Simulation summary

Compound	Symmetry	System	Functional	Remark	Result	experimental value
Li2NbO6Ta	R3	-	DFT (r2SCAN)	-	ρ_calc 6.045 g cm⁻³; mean distance to the closest neighbouring atom 1.924 Å; lattice parameter a 5.136 Å; c 13.84 Å; average distance from Nb to its 6 nearest neighbors 2.001 Å; average distance from Ta to its 6 nearest neighbors 1.997 Å	-
r-boron nitride	R3m	-	DFT (LDA)	-	volume per atom 9 A^3/atom	BN (F-43m): volume 5.91 Å³/atom (diffraction)
Li2O6SnW	R3	neutral interstitial Li, 40-atom cell, chemical potentials of the pure elements	DFT (r2SCAN)	doubtful: it includes the strain energy of another functional's geometry	energy of formation -0.9 eV	-
boron phosphide	R-3m	(11-20) facet, 9.7 Å thick film	DFT-PBEsol	-	computed bandgap 0.3 eV	bulk BP (F-43m): band gap 2.1 eV (indirect)